DFT results

Calculations on LaGaGe in #191 with DFT-HSE06 yield a DOS within ~0.2 eV of EF of 0.216 states/eV per atom.
With DFT-PBEsol, we obtain for Cd2HgTe3 in #156 (remark: without LO-TO splitting) a highest phonon wavenumber at q = 0 (without LO–TO splitting) of 149 1/cm.
With DFT-PBEsol, we obtain for TaMoN2 in #174 a ρ(300 K) of 63.6 micro-ohm cm.
With DFT (LDA), we obtain for PbTe2 in #140 (+4.5% shear deformation between [110] and [001]) a DOS within ~0.2 eV of EF of 0.150 states/eV per atom, an energy relative to the unstrained structure of 4.177 meV atom⁻¹ and a shear stress of 0.996 GPa.
With DFT-HSE06, we obtain for CuPt-ordered InAlP2 in #160 a calculated band-gap energy of 2.06 eV. Experimentally, Al0.5In0.5P (alloy, F-43m) has a smallest direct gap of 2.61 eV (film, 6e+17 carriers per cm³, p-type cladding layer in laser structure, photoreflectance).
Calculations on NbV2Mn3Al6 in #44 with SCAN+rVV10 (remark: doubtful) yield a reciprocal of the direction-averaged inverse hole effective mass of 0.582 m_0.
With DFT (LDA), we obtain for Ba5SrS2Se4 in #12 a calculated minimum direct band gap of 2.015 eV.
Calculations on MgScNi in I4mm with optPBE-vdW yield a ρ0λ averaged over transport directions of 12.49 10⁻¹⁶ Ω m², an in-plane ρ0 × λ (⊥ c) of 14.44 10⁻¹⁶ Ω m², a c-axis resistivity–mean free path product of 9.848 10⁻¹⁶ Ω m², a Poisson's ratio (Voigt–Reuss–Hill average) of 0.279, a longitudinal wave speed cL in a polycrystal of 5.209 km/s and an isotropic aggregate VS of 2.883 km/s.
Calculations on 3R-molybdenum diselenide in #160 (under uniaxial strain of +0.5% in the [1-100] direction) with GFN1-xTB (tight binding) yield a calculated band-gap energy of 0.98 eV. In experiments on MoSe2 (3-layer polytype, R3m), the optical gap is 1.4 eV (nanostructure, 2 layers, 4 K, photoluminescence).
With DFT-PBEsol, we obtain for Al3SbS4Se2 in #8 a volume of 25.5 A^3/atom.
Calculations on BiAlO3 in #38 with DFT-HSE06 yield a calculated density of 8.444 g/cm^3, a mean nearest-neighbour (NN) spacing of 1.921 Å, a lattice parameter a of 3.704 Å, a lattice parameter b of 5.412 Å, a unit cell dimension c of 5.572 Å and an average nearest-neighbor distance at the 5-coordinate Al site of 1.897 Å. In experiments on BiAlO3 (perovskite, R3c), the density is 8.201 g/cm³ (from unit-cell volume).
Calculations on Au3Rh in #221 with LDA (VWN) yield an average electron speed at the Fermi level of 3.576 10⁵ m/s.
Calculations on MgZrSb in #129 with PET-OMAD-S (machine-learned potential) yield a volume of 22.7 A^3/atom.
Calculations on TaF4 in I4/mmm (-3% biaxial strain in the (001) plane, other dimensions held) with r²SCAN+D3(BJ) yield a mean nearest-neighbour (NN) spacing of 1.926 Å, a minimum first-shell coordination distance d_min of F of 1.896 Å and a d_max from F to its first coordination shell of 1.971 Å.
Calculations on LiThNSe in #166 (+6.75% shear deformation between [11-20] and [1-100]) with PBE0-1/3 (remark: without LO-TO splitting) yield a highest phonon wavenumber at q = 0 (without LO–TO splitting) of 589 1/cm.
Calculations on baddeleyite-type NbNO (+1.5% biaxial strain parallel to (010)) with DFT-PBEsol yield a frequency of the lowest Γ-point optical mode (negative values denote imaginary frequencies) of 154.6 1/cm, an average ε∞ of 10.59 and an orientationally averaged refractive index in the long-wavelength limit of 3.254.
Calculations on SrLaAuIn in F-43m with vdW-DF yield a DOS within ~0.2 eV of EF of 0.804 states/eV per atom and an average electron speed at the Fermi level of 3.975 10⁵ m/s.
With DFT-HSE06, we obtain for NaCaLaF6 in #143 (-3% biaxial strain parallel to (0001)) a calculated band-gap energy of 9.85 eV.
Calculations on NaBiSSe in #160 with DFT-PBEsol yield an εs of 38.3.
Calculations on AlBP2 in #160 (+3.6% shear deformation between [1-100] and [0001]) with B3LYP yield a calculated minimum direct band gap of 2.855 eV.
With rMS-RPBEl, we obtain for CuSiSO2 in #26 (at a pressure of 2 GPa) (remark: doubtful: the k-mesh, or the interpolation on it, may be too coarse) a net magnetization of 0.08 μB/atom.
Calculations on Hg3As2I2 in #12 (at a pressure of 2 GPa) with vdW-DF2 (remark: without LO-TO splitting) yield a highest phonon wavenumber at q = 0 (without LO–TO splitting) of 214 1/cm.
Calculations on SrCaPb2TeSeS2 in #6 with DFT-PBEsol yield an εs of 30.6.
Calculations on HfNbC2 in #160 with PBEsol+SOC yield a DOS within ~0.2 eV of EF of 0.511 states/eV per atom and an average electron speed at the Fermi level of 3.023 10⁵ m/s.
Calculations on Fe3Pt3Sb2As in #174 with DFT-HSE06 yield a formation energy of -0.20 eV per atom.
Calculations on BaAgSbSe3 in #11 with DFT-r2SCAN yield a conduction-band effective mass of 0.29 m_0.
With DFT-PBEsol, we obtain for chalcopyrite MgSiP2 in I-42d (+3% uniaxial strain along [100]) a volume of 20.8 A^3/atom. In experiments on unstrained MgSiP2 (I-42d), the volume is 20.65 Å³/atom (diffraction).
Calculations on Rb2H2S in C2/c (on the lattice of K2H2S) with DFT-r2SCAN yield a mean nearest-neighbour (NN) spacing of 2.136 Å and an average nearest-neighbor distance at the 18-coordinate Rb site of 3.393 Å.
Calculations on SrCdAsI in #166 (-1% biaxial strain parallel to (0001)) with r²SCAN+D3(BJ) yield a volume of 31.8 A^3/atom.
Calculations on K2AgYI6 in #146 with DFT-PBEsol yield a reciprocal of the direction-averaged inverse hole effective mass of 0.705 m_0, a Hill shear modulus of 4.39 GPa, a Young's modulus (Voigt–Reuss–Hill average) of 12.27 GPa, an elastic stiffness coefficient c11 of 29.90 GPa and an elastic stiffness coefficient c12 of 21.28 GPa.
Calculations on CsLiSeO4 in F-43m with DFT-r2SCAN yield a lattice parameter a of 8.136 Å, a calculated density of 3.487 g/cm^3 and a mean nearest-neighbour (NN) spacing of 1.924 Å.
With BEEF-vdW, we obtain for MgCdHg3S5 in #160 (-3% biaxial strain parallel to (10-10)) an energy relative to the unstrained structure of 10.49 meV atom⁻¹ and an avg. in-plane stress (+ = tension) of -2.035 GPa.